DFT results

With DFT (PBEsol), we obtain for monoclinic CrCuTe4 [P2/m] (in the CrAuTe4 lattice) (remark: without LO-TO splitting) a highest Γ-point phonon frequency of 231 cm-1.
With DFT (PBEsol), we obtain for tetragonal ScPt2Sn [I4/mmm] a lowest optical-branch frequency at the BZ center (negative for an imaginary mode) of 31.87 cm-1.
With r2SCAN meta-GGA, we obtain for cubic ZrSnNi4 [F-43m] (external pressure of 2.5 GPa) (remark: without LO-TO splitting) a highest Γ-point phonon frequency of 359 cm-1.
With r2SCAN meta-GGA, we obtain for cubic TiRuFeGe [F-43m] (+1.5% uniaxial strain parallel to [001]) a volume of 13.0 A^3/atom.
With HISS, we obtain for rhombohedral Sc3S2 [R-3m] (+2.4% uniaxial strain parallel to [0001]) a near-Fermi-level density of states (DOS, window half-width ≈ 0.2 eV) of 0.520 states/eV per atom.
Calculations on TaNiRhZn [I-4m2] with DFT (PBEsol) yield a near-Fermi-level density of states (DOS, window half-width ≈ 0.2 eV) of 0.537 states/eV per atom, a mean magnitude of the group velocity on the Fermi surface of 1.758 10⁵ m/s, a Hill-averaged shear modulus G_H of 67.43 GPa, a Young's modulus (Voigt–Reuss–Hill average) of 184.0 GPa, a C11 of 252.5 GPa and a C12 of 220.6 GPa.
With HSE06 hybrid DFT, we obtain for tetragonal LaAgN [P4/nmm] a near-Fermi-level density of states (DOS, window half-width ≈ 0.2 eV) of 0.154 states/eV per atom, a Hill-averaged shear modulus G_H of 51.75 GPa, a Young's modulus (Voigt–Reuss–Hill average) of 130.0 GPa, a C11 of 173.9 GPa, a C12 of 69.91 GPa and a C13 of 45.94 GPa.
With r2SCAN meta-GGA, we obtain for CoWF6 [R-3] a lowest optical-branch frequency at the BZ center (negative for an imaginary mode) of -181.1 cm-1.
Calculations on tetragonal zinc telluride [P4_2/mnm] with PET-OMat-S (machine-learned potential) yield a volume of 31.2 A^3/atom. In the lab, ZnTe (F-43m) shows a volume of 28.08 Å³/atom (diffraction).
Calculations on tetragonal Ti4WRu3 [I4/mmm] with SCAN yield a near-Fermi-level density of states (DOS, window half-width ≈ 0.2 eV) of 0.709 states/eV per atom.
Calculations on orthorhombic BaSrPdAg [Amm2] (under biaxial strain of +2% in the (001) plane) with r2SCAN meta-GGA (remark: without LO-TO splitting) yield a highest Γ-point phonon frequency of 123 cm-1.
Calculations on tetragonal V3MoRu2 [P4/mmm] with r2SCAN+SOC yield a volume of 13.7 A^3/atom.
Calculations on trigonal Rb2LiIrBr6 [P-3m1] with rSCAN (remark: doubtful: it includes the strain energy of another functional's geometry) yield a ΔE_f of -1.43 eV atom⁻¹.
With DFT-LDA, we obtain for Ta2Sn [P63/mmc] a volume of 18.1 A^3/atom.
Calculations on monoclinic Ca3NbVO8 [Cm] with r2SCAN meta-GGA yield a volume of 13.9 A^3/atom.
Calculations on ZrNbSe4 [I-4m2] with DFT (PBEsol) yield a ΔE_f of -0.89 eV atom⁻¹.